Computed values

Zn2Al4Si5O18 (Cccm); HSE06; computed smallest valence-to-conduction band separation at the same k-point 6.36 eV
BiLuSrBaO6 (P21, no. 4); HSE06; computed smallest valence-to-conduction band separation at the same k-point 3.87 eV; volumetric mass density 7.82 g/cm3; energy above the lowest-energy combination of other phases 11 meV per atom
2H-tungsten(IV) sulfide (P63/mmc, no. 194); HSE06; computed smallest valence-to-conduction band separation at the same k-point 2.24 eV; vs measured: smallest direct gap 2.0 eV (300 K, A exciton transition energy, exciton binding not added)
InY3O6 (Ia-3, no. 206); HSE06; computed smallest valence-to-conduction band separation at the same k-point 4.09 eV; computed E_gap with SO coupling 4.04 eV; volumetric mass density 5.50 g/cm3; energy above the lowest-energy combination of other phases 28 meV per atom; vs measured: Y1.5In0.5O3 (alloy, Ia-3): band gap 4.7 eV (film, UV-vis transmission)
InCdAsS (R3m, no. 160); HSE06; computed smallest valence-to-conduction band separation at the same k-point 0.92 eV
Sr8Sb4OF2 (I4/mmm); HSE06; computed smallest valence-to-conduction band separation at the same k-point 0.67 eV
Rb2Zn3S4 (Ibam); HSE06; computed smallest valence-to-conduction band separation at the same k-point 3.83 eV; computed E_gap with SO coupling 3.81 eV
spinel zinc gallium oxide (Fd-3m, no. 227); HSE06; computed smallest valence-to-conduction band separation at the same k-point 4.56 eV